Simulation summary

SevenNet-0 (machine-learned potential) run on Sr3ZrOsO7 (I4mm) finished: G_Hill = 55.32 GPa, VRH Young's modulus = 145.4 GPa, elastic stiffness constant C11 = 214.2 GPa, elastic stiffness constant C12 = 74.08 GPa, elastic stiffness constant C13 = 90.95 GPa, elastic stiffness constant C33 = 240.3 GPa
WC run on Pb5C4Ge (P3m1) finished: calculated energy band gap = 0.00 eV
rev-vdW-DF2 run on TaC (P3m1), at 8 GPa finished: calculated energy band gap = 0.00 eV
DFT-PBE run on Sr2SnTiO6 (P4/mmm) (remark: doubtful) finished: direction-averaged hole mass m_h (harmonic mean) = 1.130 m_0
DFT-PBE run on HfTe2, sheet finished: DOS near E_F (about ±0.2 eV) = 0.225 states/eV per atom
GLLB-SC run on Cd2ZnF6 (Immm) (remark: doubtful) finished: direction-averaged hole mass m_h (harmonic mean) = 3.293 m_0
DFT-PBE run on Li2Ga (P63/mmc), in the Ti2Ga lattice finished: product of resistivity and electron mean free path along the c direction = 9.387 10⁻¹⁶ Ω m²
DFT-PBEsol run on VMoO5 (Amm2) finished: total magnetic moment per atom = 0.08 μB/atom
DFT-PBEsol run on BaSrTiHfO6 (I-4), +2% biaxial strain in the (110) plane finished: volume = 13.4 A^3/atom
rigid-ion Morse (force field) run on titanite (CaTiSiO5) (C2/c), (100) biaxial strain, ε = +3% finished: volume = 12.2 A^3/atom [experiment: unstrained CaTiSiO5 (C2/c): volume 11.43 Å³/atom (diffraction)]
DFT-PBE run on Hf4CN3 (Pmmm), +2.4% [001] uniaxial strain (remark: doubtful) finished: strain energy per atom = 7.938 meV per atom
TPSS run on WMoP2As2 (Cm) finished: DOS near E_F (about ±0.2 eV) = 0.181 states/eV per atom